Calculated properties

ilmenite CoMnO3 by r2SCAN+U -> magnetization M 0.00 Bohr magnetons per atom [measured: saturation moment per atom 0.14 μB (ilmenite, approximate, per formula unit)]
europium copper phosphide EuCu4P3 (space group P4/mmm) by r²SCAN -> magnetization M 0.83 Bohr magnetons per atom
calcium vanadium oxide CaV4O8 (space group Cm) by r2SCAN+U -> magnetization M 0.00 Bohr magnetons per atom
monoclinic chromium(III) chloride by r2SCAN+U+rVV10 -> magnetization M 0.75 Bohr magnetons per atom [measured: CrCl3 (rhombohedral low-temperature phase, R-3): saturation moment per atom 0.75 μB (in a saturating field, 2 K, magnetization)]
technetium tribromide (TcBr3) (space group Pmmn) by r2SCAN+rVV10 -> magnetization M 0.00 Bohr magnetons per atom
Cr2VS4 (space group C2/m) by r²SCAN -> magnetization M 0.00 Bohr magnetons per atom
copper aluminum chromium oxide Cu2AlCrO4 (space group P-3m1) by r2SCAN+U -> magnetization M 0.00 Bohr magnetons per atom
4H(a)-tantalum diselenide by r2SCAN+rVV10 -> magnetization M 0.26 Bohr magnetons per atom
NaCo(SO4)F·2H2O (space group P21/m) by r2SCAN+U -> magnetization M 0.00 Bohr magnetons per atom
double perovskite barium yttrium ruthenate by r²SCAN -> magnetization M 0.00 Bohr magnetons per atom
iron(III) tantalate (FeTaO4) (space group P2/c) by r2SCAN+U -> magnetization M 0.00 Bohr magnetons per atom
europium(II) hydride (EuH2) (space group Pnma) by r²SCAN -> magnetization M 2.33 Bohr magnetons per atom
CeYbS3 (space group Cmcm) by r²SCAN -> magnetization M 0.00 Bohr magnetons per atom
thallium tungsten bromide TlWBr6 (space group C2/c) by r2SCAN+U+rVV10 -> magnetization M 0.00 Bohr magnetons per atom
gadolinium tantalum oxide GdTa3O9 (space group C2/m) by r²SCAN -> magnetization M 0.00 Bohr magnetons per atom
palladium gold fluoride PdAuF6 (space group P21/c) by r2SCAN+rVV10 -> magnetization M 0.00 Bohr magnetons per atom
Sr2FeCrAsO3 (space group P4/nmm) by r²SCAN -> magnetization M 0.00 Bohr magnetons per atom
manganochromite (manganese chromite) by r2SCAN+U -> magnetization M 0.14 Bohr magnetons per atom [measured: saturation moment per atom 0.171 μB (spinel)]
copper pyroarsenate (Cu2As2O7) (space group C2/c) by r²SCAN -> magnetization M 0.00 Bohr magnetons per atom
Ba2CdReO6 (space group Fm-3m) by r²SCAN -> magnetization M 0.10 Bohr magnetons per atom [measured: Ba2CdReO6 (I4/m): saturation moment per atom 0.021 μB (polycrystal, 2 K, magnetometry at 7 T)]
GaCr(BO3)2 (space group R-3) by r2SCAN+U -> magnetization M 0.30 Bohr magnetons per atom
zinc manganese aluminum selenide ZnMnAl4Se8 (space group P-4) by r2SCAN+rVV10 -> magnetization M 0.00 Bohr magnetons per atom
lanthanum nickel tin oxide La2NiSnO6 (space group P21/c) by r2SCAN+U -> magnetization M 0.00 Bohr magnetons per atom
strontium aluminum ruthenium oxide Sr2AlRuO6 (space group Fm-3m) by r²SCAN -> magnetization M 0.00 Bohr magnetons per atom
SrCaCrNbO6 (space group Pc) by r2SCAN+U -> magnetization M 0.00 Bohr magnetons per atom
cesium silver uranium selenide CsAgUSe3 (space group Cmcm) by r2SCAN+rVV10 -> magnetization M 0.33 Bohr magnetons per atom
VPt3 (space group Pm-3m) by r²SCAN -> magnetization M 0.34 Bohr magnetons per atom [measured: saturation moment per atom 0.025 μB (4.2 K, high-field magnetization to 150 kOe)]
VSiF6 (space group R-3) by r2SCAN+U -> magnetization M 0.38 Bohr magnetons per atom
gallium chromium molybdenum oxide Ga2CrMoO6 (space group C2/c) by r2SCAN+U -> magnetization M 0.00 Bohr magnetons per atom
lithium silver barium fluoride LiAgBaF6 (space group P312) by r²SCAN -> magnetization M 0.00 Bohr magnetons per atom
Co2FeSi (space group Fm-3m) by r²SCAN -> magnetization M 1.50 Bohr magnetons per atom [measured: saturation moment per atom 1.492 μB (L2_1 Heusler, 5 K, SQUID magnetometry)]
strontium ruthenium oxide Sr6Ru3O14 (space group P3) by r²SCAN -> magnetization M 0.00 Bohr magnetons per atom